DFT results

Compound & Space group & Functional & Remark & Result & experiment \\
\hline
alpha-CuGaO$_{2}$ & - & HSE & the highest polar mode's & long-wavelength transverse optical (TO) phonon frequency 624 1/cm & - \\
xenotime YbPO$_{4}$ & - & r²SCAN+D4 & - & formation energy per atom -3.13 eV atom⁻¹ & formation enthalpy = -1937 kJ/mol (powder, 298 K, oxide-melt drop solution calorimetry) \\
AlTi4N3 & P63/mmc & r²SCANh & - & shear modulus (isotropic average) 168 GPa; E (polycrystalline average) 403 GPa; isotropic Poisson ratio ν 0.196; C11 451 GPa; C12 115 GPa; C13 113 GPa & shear modulus = 127 GPa (polycrystal, 295 K, ultrasonic pulse-echo), Young's modulus = 310 GPa (polycrystal, under 1 vol% TiN), Poisson's ratio = 0.22 \\
Ca2MgSi2O7 & P-421m & vdW-DF2 & - & shear modulus (isotropic average) 36.9 GPa; E (polycrystalline average) 97.1 GPa; isotropic Poisson ratio ν 0.317; C11 146 GPa; C12 81.3 GPa; C13 47.2 GPa & C11 = 175 GPa (295 K, piezoelectric resonance), C13 = 66 GPa (295 K, piezoelectric resonance) \\